{"formula": "L12 FePt3", "sg": "Pm-3m", "xc": "vdW-DF-cx", "cell volume per atom [Å^3/atom]": 14.4, "lab value": "volume 14.42 Å³/atom (diffraction)"}
{"formula": "bixbyite In2O3", "sg": "Ia-3", "xc": "vdW-DF2", "cell volume per atom [Å^3/atom]": 14.3, "lab value": "volume 12.94 Å³/atom (diffraction)"}
{"formula": "FeNdO3 perovskite", "xc": "r2SCANh", "cell volume per atom [Å^3/atom]": 11.8, "lab value": "volume 11.82 Å³/atom (293 K, diffraction)"}
{"formula": "CsTmCdTe3", "sg": "Cmcm", "xc": "BEEF-vdW", "cell volume per atom [Å^3/atom]": 39.3, "lab value": "volume 36.54 Å³/atom (293 K, diffraction)"}
{"formula": "bcc Nb", "xc": "vdW-DF2", "cell volume per atom [Å^3/atom]": 19.3, "lab value": "volume 18.07 Å³/atom (diffraction)"}
{"formula": "Tm2S3", "sg": "Ia-3", "xc": "DFT-r2SCAN", "cell volume per atom [Å^3/atom]": 24.3, "lab value": "volume 24.35 Å³/atom (diffraction)"}
{"formula": "zincblende CdS", "sg": "F-43m", "xc": "DFT-r2SCAN", "cell volume per atom [Å^3/atom]": 25.4, "lab value": "volume 24.81 Å³/atom (diffraction)"}
{"formula": "hexagonal Laves phase CaMg2", "xc": "PBE+D3", "cell volume per atom [Å^3/atom]": 27.0, "lab value": "volume 28.74 Å³/atom (293 K, diffraction)"}
{"formula": "B4Cr3", "sg": "Immm", "xc": "DFT-HSE06", "cell volume per atom [Å^3/atom]": 8.5, "lab value": "volume 8.20 Å³/atom (diffraction)"}
{"formula": "MgGa2S4", "sg": "C2/c", "xc": "DFT-HSE06", "cell volume per atom [Å^3/atom]": 21.3, "lab value": "volume 20.81 Å³/atom (diffraction)"}
{"formula": "α-quartz-type GaAsO4", "sg": "P3121", "xc": "revPBE+D3", "cell volume per atom [Å^3/atom]": 13.8, "lab value": "volume 13.61 Å³/atom (173 K, diffraction)"}
{"formula": "triclinic S2SbTl", "xc": "DFT-r2SCAN", "cell volume per atom [Å^3/atom]": 27.9, "lab value": "volume 26.66 Å³/atom (diffraction)"}
{"formula": "rock-salt PbSe", "sg": "Fm-3m", "xc": "DFT (LDA)", "cell volume per atom [Å^3/atom]": 27.5, "lab value": "volume 28.67 Å³/atom (298 K, diffraction)"}
{"formula": "full-Heusler MnPd2Sn", "xc": "r2SCAN+D3", "cell volume per atom [Å^3/atom]": 16.0, "lab value": "volume 16.25 Å³/atom (diffraction)"}
{"formula": "Ba2InSbSe5", "sg": "Cmc2_1", "xc": "BEEF-vdW", "cell volume per atom [Å^3/atom]": 31.7, "lab value": "volume 29.56 Å³/atom (153 K, diffraction)"}
{"formula": "BaSn5", "sg": "P6/mmm", "xc": "RPBE", "cell volume per atom [Å^3/atom]": 32.0}